{"formula": "Na6TeSeH2", "sg": "#225", "xc": "HSE06", "bulk modulus K [GPa]": 30}
{"formula": "Mg4CuO5", "sg": "I4/mmm", "xc": "WC", "remark": "doubtful: the run may have ended in a false, metastable or unconverged electronic or spin state", "DOS within ~0.4 eV of E_F [states/eV per atom]": 0.235, "largest local spin magnetic moment μ_spin [Bohr magnetons]": 0.001}
{"formula": "CoC4N6", "sg": "#136", "lab value": "CoC4N6 (Pnnm): volume = 14.16 Å³/atom (123 K, diffraction)", "xc": "rev-vdW-DF2", "remark": "doubtful", "cell volume per atom [Å3/atom]": 13.9}
{"formula": "Cu4PdSc", "sg": "#216", "xc": "MS2", "DOS within ~0.4 eV of E_F [states/eV per atom]": 0.535}
{"formula": "MnMgRbCl6", "sg": "#5", "case": "(1 0 0) surface, t_film = 9.8 Å", "xc": "PBEsol", "E_vac − E_CBM [eV]": 5.95}
{"formula": "NiPd6Rh", "sg": "#123", "case": "Rh-site Cu, 1-in-4 replacement", "xc": "PBEsol", "substitution energy E_sub [eV]": -0.53}
{"formula": "Ag4Pt", "sg": "#166", "case": "Ag-site Au (next to 12 Ag), 1-in-28 replacement", "xc": "r2SCAN", "unit-cell parameter a [Å]": 2.848, "unit-cell parameter c [Å]": 35.61, "mean distance between the dopant and its 12 nearest neighbours [Å]": 2.883, "lattice volume change on a per-atom basis [%]": 0.075}
{"formula": "AgScP2Se6", "case": "Se-site S in a sheet, 1-in-18 replacement", "xc": "HISS", "ionisation energy [eV]": 6.71}
{"formula": "K3B6O10Cl", "sg": "#160", "case": "neutral B vacancy (3-fold site), supercell size: 60 atoms", "xc": "PBEsol+D3", "M_tot per cell [Bohr magnetons]": 1, "largest local spin magnetic moment μ_spin [Bohr magnetons]": 0.724}
{"formula": "AlAg7", "sg": "#123", "case": "Al-site Zn, 1-in-4 replacement", "xc": "r2SCAN", "substitution energy E_sub [eV]": 0.02}
{"formula": "Ti2GeN", "sg": "R-3m", "xc": "PET-OMat-S (machine-learned potential)", "formation enthalpy [eV per atom]": -1.16}
{"formula": "Y6As2P3Bi", "sg": "C2", "xc": "HSE06", "remark": "doubtful: it includes the strain energy of another functional's geometry", "mixing enthalpy with respect to C2/m Y6As5Bi and C2/m Y6P5Bi [meV per atom]": 4.781}
{"formula": "Cu4HfZrTe6", "sg": "Cm", "xc": "MACE-MPA-0 (machine-learned potential)", "formation enthalpy [eV per atom]": -0.51}
{"formula": "Ga6RhY2", "sg": "#147", "case": "neutral antisite Rh on the Y sublattice, 27-atom cell, μ_i = μ_i(pure element)", "xc": "WC", "remark": "doubtful: it includes the strain energy of another functional's geometry", "defect formation energy [eV]": 1.97}
{"formula": "AuCuSn2", "sg": "P1", "case": "neutral Sn interstitial, 24-atom cell", "xc": "HISS", "DOS within ~0.4 eV of E_F [states/eV per atom]": 0.300}
{"formula": "CrSi2", "sg": "#70", "case": "(0 0 1) surface, t_film = 10.5 Å", "lab value": "CrSi2 (P6222): work function = 3.78 eV", "xc": "PBEsol", "WF [eV]": 4.57}
{"formula": "AgZrHf", "sg": "#107", "xc": "r²SCAN+SOC", "DOS within ~0.2 eV of E_F [states/eV per atom]": 0.434, "mean magnitude of the group velocity on the Fermi surface [10⁵ m/s]": 4.522}
{"formula": "Al3Pd2Ce", "sg": "#191", "lab value": "ordered moment = 0.38 μB (for Ce, neutron diffraction)", "xc": "r2SCAN", "DOS within ~0.4 eV of E_F [states/eV per atom]": 0.925, "spin polarisation in the vicinity of the Fermi level [%]": 48.30, "largest local spin magnetic moment μ_spin [Bohr magnetons]": 0.707}
{"formula": "GaMg", "sg": "#187", "xc": "r²SCAN+SOC", "DOS within ~0.2 eV of E_F [states/eV per atom]": 0.342, "mean magnitude of the group velocity on the Fermi surface [10⁵ m/s]": 12.76}
{"formula": "MgAuP", "sg": "P3m1", "case": "neutral Mg-on-Au antisite (3-fold site), 24-atom cell", "xc": "PBEsol", "DOS within ~0.4 eV of E_F [states/eV per atom]": 0.196}
{"formula": "Zn5CdSe3Te3", "sg": "#8", "case": "Zn-site Li (site 3 of 5), 1-in-15 replacement", "xc": "r2SCAN", "unit-cell parameter a [Å]": 15.72, "b-axis lattice constant [Å]": 4.202, "unit-cell parameter c [Å]": 10.01, "mean distance between the dopant and its 4 nearest neighbours [Å]": 2.579, "lattice volume change on a per-atom basis [%]": -0.043}
{"formula": "YPdGa2", "sg": "Cmcm", "case": "neutral Pd-on-Y antisite, 32-atom cell", "xc": "HSE06", "DOS within ~0.4 eV of E_F [states/eV per atom]": 0.361}
{"formula": "InAl7Hg2Sb8Te2", "sg": "#6", "xc": "PET-OMAD-S (machine-learned potential)", "cell volume per atom [Å3/atom]": 30.6}
{"formula": "RbCsHCl", "sg": "#160", "case": "(11-20) surface, t_film = 9.1 Å", "xc": "HSE12s", "ionisation energy [eV]": 4.24}
{"formula": "La5InTe4", "sg": "I4/m", "case": "neutral La vacancy (next to 1 In and 5 Te), 30-atom cell", "xc": "r2SCAN", "average outward displacement of the defect's nearest neighbors [Å]": -0.008, "largest host-atom relaxation distance [Å]": 0.038}
{"formula": "Al2GaRu3", "sg": "#65", "case": "(0 1 0) surface, t_film = 19.0 Å", "xc": "LDA", "DOS within ~0.2 eV of E_F [states/eV per atom]": 0.928}
{"formula": "In2Ag2Te3S", "sg": "#5", "xc": "revTPSS", "remark": "doubtful: it includes the strain energy of another functional's geometry", "formation enthalpy [eV per atom]": -0.20}
{"formula": "Ir2SrBa3O9", "sg": "#164", "xc": "r2SCAN", "DOS within ~0.4 eV of E_F [states/eV per atom]": 0.268, "spin polarisation in the vicinity of the Fermi level [%]": -79.43, "largest local spin magnetic moment μ_spin [Bohr magnetons]": 1.157}
{"formula": "Bi2OS2", "sg": "Cmc21", "lab value": "Bi2OS2 (tetragonal layered, CeOBiS2 type, P4/nmm): band gap = 0.99 eV (powder, diffuse reflectance)", "xc": "r2SCAN", "calculated largest E_g near the Fermi energy [eV]": 1.720, "calculated energy separation between the highest filled and lowest empty states [eV]": 1.720}
{"formula": "Rh3ScSi7", "sg": "#167", "case": "Si-site Pb (9-fold site), 1-in-28 replacement", "xc": "r2SCAN", "DOS within ~0.4 eV of E_F [states/eV per atom]": 0.190}
{"formula": "Mg2SiO4", "sg": "#36", "case": "Si-site Re, 1-in-6 replacement", "xc": "r2SCAN", "M_tot per cell [Bohr magnetons]": 3}
{"formula": "AlInSe2", "sg": "Cm", "xc": "r²SCAN+D3(BJ)", "cell volume per atom [Å3/atom]": 27.0}